DFT results

OFR2 gives Hf6VBi2 (P31m) a density of electronic states g(E) within roughly 0.4 eV on either side of the Fermi level of 0.769 states/eV per atom.
r²SCAN gives MgCuAs (P3m1) (remark: doubtful: the average over energy may be far from the value at the Fermi level itself, and can even change the other way) a density of electronic states g(E) within roughly 0.4 eV on either side of the Fermi level of 0.130 states/eV per atom.
r²SCAN gives H2KMnO5P (Pmn21) (remark: not the ground state) a unit cell dimension a of 5.678 angstrom, a b lattice parameter of 8.312 angstrom, a lattice parameter c of 4.841 angstrom, a ρ of 3.009 g/cm3, an average nearest-neighbor distance of 1.539 angstrom and a shortest interatomic distance d_min of 0.980 angstrom. Experimentally, it has a = 5.677, b = 8.336, c = 4.906 Å (diffraction, on the paper's own axes).
MN15 predicts that 2H-Te2W (P63/mmc) has a computed largest energy gap near the Fermi level of 2.542 eV and a computed occupied-unoccupied gap of 2.542 eV. In the lab, Te2W (1T' monolayer, Pmn21) shows a band gap of 0.06 eV (monolayer, film, ARPES).
MACE-MPA-0 (machine-learned potential) predicts that Mo2CoNi3Si6 (Pm) has a bulk modulus B_0 of 176 GPa.
GGA-PBEsol predicts that a (0001)-oriented slab of InZr3 (thickness of about 10 Å, with substitution of the outermost In by Al) has an average nearest-neighbor distance of 2.993 angstrom, a thickness excluding van der Waals radii of 7.493 angstrom and a first-neighbor distance from a substitutional site to the film's host atoms of 2.963 angstrom.
GGA-PBEsol gives a neutral vacant Sr site (Va_Sr) (site 3 of 3) in BaSr3Zn2 (C2/m) (36 atoms per supercell, pure elements as reference) a formation enthalpy of 1.15 eV.
SG4 gives the (001) surface of Pd8Au3 (C2/m) (9.7 Å film) a work function of 4.79 eV.
r²SCAN predicts that the (10-11) facet of Fe2Ir3 (R-3m) (9.2 Å thick film) has a work function of 4.92 eV.
HSE gives Mn substituting for Ti (site 1 of 3) in HfTi3C2N2 (P4mm) (1 in 12) a density of electronic states g(E) within roughly 0.4 eV on either side of the Fermi level of 0.195 states/eV per atom, a spin polarisation near the Fermi level of -1.34 %, a total spin magnetic moment of the cell of 4.175 μB and a largest local magnetic moment (spin contribution) of 4.172 μB.
GGA-PBEsol predicts that the (001) surface of PdAu3Sn6 (P21/c) (4.8 Å film) has a surface formation energy of 0.59 J/m².
LDA predicts that the (0 1 0) facet of O6SrTa2 (C2/m) (7.7 Å thick film) (remark: doubtful: it includes the strain energy of another functional's geometry) has a surface formation energy of 1.06 J/m².
r²SCAN gives a (0001) film of Cu2Sn3 (about 8 Å thick, with Ni for the outermost Cu) a work function of 4.04 eV.
GGA-PBEsol predicts that Al3O2Sc9 (P-3m1) has a formation enthalpy of -1.16 eV per atom.
vdW-DF2 gives AuNSr2 (R-3m) (remark: doubtful) a harmonic mean of the directional hole effective masses of 1.325 m₀.
GGA-PBEsol gives the (1 1 0) facet of InScYZn (F-43m) (10.0 Å thick film) a work function of 3.84 eV.
r²SCAN predicts that Y4Ag4Se3STe4 (Pm) has an electron effective mass m* of 0.60 m₀.
r2SCAN+D3(BJ) gives the (0 1 0) facet of In4La3Mg2 (C2/m) (5.0 Å thick film) a density of electronic states g(E) within roughly 0.2 eV on either side of the Fermi level of 0.961 states/eV per atom.
GGA-PBEsol predicts that Co substituting for Mn (14-fold site) in TiMn3Ir2Al2 (P-4m2) (1 in 12) (remark: doubtful) has a density of electronic states g(E) within roughly 0.4 eV on either side of the Fermi level of 0.555 states/eV per atom, a spin polarisation near the Fermi level of 70.74 %, a total spin magnetic moment of the cell of 6.142 μB and a largest local magnetic moment (spin contribution) of 2.707 μB.
vdW-DF-C09 gives the (110) surface of Ir2ZnGa (P4/mmm) (8.5 Å film) a work function of 5.04 eV.
SCAN+rVV10 predicts that Cu2MgY2 (P4/mbm) (remark: doubtful) has a density of electronic states g(E) within roughly 0.2 eV on either side of the Fermi level of 0.944 states/eV per atom.
GGA-PBEsol gives a (10-10)-oriented slab of FePt2 (ca. 15 Å thick) a work function of 4.68 eV.
rev-vdW-DF2 gives the (1 0 0) facet of Au5MgSr (I-4m2) (10.7 Å thick film) a density of electronic states g(E) within roughly 0.2 eV on either side of the Fermi level of 0.370 states/eV per atom.
GGA-PBEsol predicts that a neutral vacant Ti site (Va_Ti) (site 1 of 3) in HfO8Ti3 (Cm) (36-atom host supercell) has a total spin magnetic moment of the cell of 4 μB and a largest local magnetic moment (spin contribution) of 0.562 μB.